Simulation summary

WCrIr6 [P-6m2, hexagonal] was studied in r2SCAN with spin–orbit coupling, where its orbital contribution to the W magnetic moment with spins oriented along the c axis equals -0.012 Bohr magnetons and its orbital contribution to the W magnetic moment with spins oriented along the a axis equals -0.003 Bohr magnetons.
Within GW (G₀W₀@r2SCAN), TlAgSe [Pnma, orthorhombic] is found to have a calculated electronic band gap of 1.27 eV.
Within r²SCAN, 197Au Mössbauer spectroscopy of Sc2Au2Zn [P4/mbm, tetragonal] is found to have a nuclear quadrupole splitting of Au of 2.22 mm/s, a zz component of the Au electric-field-gradient tensor in its principal axis system of 20.1 ×10²¹ V/m² and an asymmetry parameter of the electric field gradient at Au of 0.50.
Within G₀W₀@HSE06, Ag2GeS3 [Cmc21, orthorhombic] (on the r2SCAN structure) is found to have a calculated smallest direct gap of 2.28 eV. When it is measured, the smallest direct gap is 2.13 eV (powder, UV-vis diffuse reflectance).